With DFT (PBE), we obtain for Bi2ScAlO6 [#123] a calculated min. direct gap of 1.179 eV. Calculations on CdHgMn2S4 [#156] (keeping the CdHgZn2S4 lattice) with r2SCAN meta-GGA yield a magnetic moment per atom of 1.25 Bohr magnetons per atom. With DFT (PBEsol), we obtain for LaYAl2O6 [#44] an a of 5.296 Å, a unit-cell parameter b of 7.480 Å, a lattice constant c of 5.321 Å, a mass density of 5.953 g/cm3, an average nearest-neighbor distance ⟨dNN⟩ of 1.983 Å and a shortest La–neighbor distance in the first coordination shell of 2.343 Å. With DFT (PBEsol), we obtain for KMnS2 [#15] (+0.8% [100] uniaxial strain) a maximum site-projected spin moment of 1.683 Bohr magnetons. Calculations on HfNbO4 [#115] (+2% isotropic strain within the (001) plane) with DFT (PBE) yield an a of 3.650 Å, a lattice constant c of 5.103 Å, a mass density of 8.193 g/cm3, an average nearest-neighbor distance ⟨dNN⟩ of 2.072 Å, a shortest O–neighbor distance in the first coordination shell of 2.064 Å and a longest O bond length in the first coordination shell of 2.081 Å. With HSE06 hybrid DFT, we obtain for ScPO4 [#152] (P = 15 GPa) a calculated min. direct gap of 5.658 eV. Calculations on B2 TiRu with DFT (PBE) yield a bulk elastic modulus of 215 GPa. With HSE06@PBE, we obtain for InGaAl2Sb4 [#8] (+1% uniaxial deformation along [001], cell otherwise fixed) a calculated energy gap of 1.01 eV. Calculations on BCT-ZnO with r2SCAN+rVV10 yield a volume of 12.3 Å3/atom. Measurements on ZnO (P63mc) find a volume of 11.90 Å³/atom (293 K, diffraction). With DFT (PBE), we obtain for Pb3Zr2TiO9 [Cm] (+2.25% uniaxial strain along [001]) a longest Zr bond length in the first coordination shell of 2.316 Å and a mean strain normal to the load axis of -0.593 %. Calculations on Ruddlesden-Popper Sr3Fe2O6 (+2.4% biaxial strain parallel to (110), zero out-of-plane strain) with DFT (PBE) yield an average nearest-neighbor distance ⟨dNN⟩ of 2.143 Å, a shortest O–neighbor distance in the first coordination shell of 1.944 Å and a longest O bond length in the first coordination shell of 1.998 Å. With DFT (PBEsol), we obtain for Zr3TiO8 [#121] a lowest ω_opt(Γ) (< 0 if imaginary) of 97.85 cm-1, a mean electronic dielectric constant ε∞ of 5.796, a polarization-averaged long-wavelength refractive index of 2.408 and a Δn (ne − no) of -0.147. Calculations on HgMnS2 [#156] with MACE-MPA-0 (machine-learned potential) (remark: not the ground state) yield a lowest ω_opt(Γ) (< 0 if imaginary) of 43.79 cm-1. With PBE0, we obtain for InGaN2 [#156] (-3% isotropic strain within the (11-20) plane) a calculated energy gap of 1.95 eV. Experiment gives In0.5Ga0.5N (alloy, wurtzite, P63mc) a band gap of 1.75 eV (film, 295 K, optical absorption). With EAM (force field), we obtain for L10 NiFe [P4/mmm] (started as Cmmm) a volume of 10.3 Å3/atom. Measurements on it find a volume of 11.49 Å³/atom (diffraction). With HSE06@PBE, we obtain for CaLa2S4 [#122] (+2% isotropic strain within the (001) plane) a calculated min. direct gap of 3.335 eV. In experiments on unstrained CaLa2S4 (Th3P4 type, I-43d), the band gap is 2.7 eV (powder). With EAM (force field), we obtain for PdAg3 [#139] (-1.5% [001] uniaxial strain) a lowest ω_opt(Γ) (< 0 if imaginary) of 122.0 cm-1. With DFT (PBE), we obtain for TaVSe5 [#6] a calculated min. direct gap of 0.492 eV. Calculations on LaB5P [P4mm] with MACE-MPA-0 (machine-learned potential) (remark: without LO-TO splitting) yield a highest Γ-point phonon frequency of 1156 cm-1. Calculations on Zn3S2Se [#21] with PBE+D4 yield a calculated min. direct gap of 0.997 eV. With HSE06+D3(BJ), we obtain for Al4PAsSb2 [Pm] (on the lattice of Ga4PAsSb2) a calculated min. direct gap of 1.466 eV. Calculations on boron carbide (B13C2) (+1.5% biaxial strain parallel to (10-10), zero out-of-plane strain) with r2SCAN meta-GGA yield an average nearest-neighbor distance ⟨dNN⟩ of 1.655 Å, a shortest C–neighbor distance in the first coordination shell of 1.445 Å and a longest C bond length in the first coordination shell of 1.623 Å. With DFT (PBEsol), we obtain for CsPbI2Br [P4/mmm] an a of 6.277 Å, a lattice constant c of 5.835 Å, a mass density of 4.867 g/cm3, an average nearest-neighbor distance ⟨dNN⟩ of 3.279 Å, a shortest Pb–neighbor distance in the first coordination shell of 2.917 Å and a longest Pb bond length in the first coordination shell of 3.139 Å. With SevenNet-l3i5 (machine-learned potential), we obtain for Hg2SSe [#129] a Hill shear modulus of 14.50 GPa, a polycrystalline Young's modulus (Hill) of 39.77 GPa, an elastic modulus C11 of 78.26 GPa, an elastic modulus C12 of 39.11 GPa, an elastic modulus C13 of 43.30 GPa and an elastic modulus C33 of 59.70 GPa.